Formula	Space group	System	measured	Theory	Result
MnSiAs2O6	#2	compare: mixture	-	PBEsol against the same mixture relaxed again	energy in PBEsol above the mixture of its competing phases 9 meV per atom
InScAuAgO4	#11	-	-	HSE	calculated least direct gap 2.17 eV; calculated band gap with spin-orbit coupling 1.73 eV; density 7.67 g/cm³; energy above competing phases 0 meV/atom
Cu2Ti2O5	P-1	-	-	r²SCAN	bulk modulus 57 GPa
In3AsTe3	#8	(100) surface plane	-	r²SCAN	surface energy 0.37 J/m2
Pd3K4S2	#164	-	-	r²SCAN	formation energy -0.69 eV/atom
IrInSb	F-43m	-	-	r²SCAN	net magnetic moment 0.00 μB/atom
CdIn2Se4	P4122	-	-	r²SCAN+rVV10	volume 26.4 Å³/atom
Ge2Si	#139	(105) surface plane	-	r²SCAN	surface energy 1.06 J/m2
sodium dihydrogen phosphate (NaH2PO4)	#14	(010) surface plane	-	r²SCAN	surface energy 0.33 J/m2
rock-salt magnesium sulfide	#225	-	bulk modulus 78.9 GPa (powder, high-pressure equation of state)	r²SCAN	bulk modulus 80 GPa
La5O2NS4	#12	(001) surface plane	-	r²SCAN	semilocal electron affinity 3.67 eV; semilocal ionisation energy 5.37 eV
AlLa3O6	#36	-	-	r²SCAN	density 5.76 g/cm³; energy above competing phases 23 meV/atom; cohesive energy 6.87 eV/atom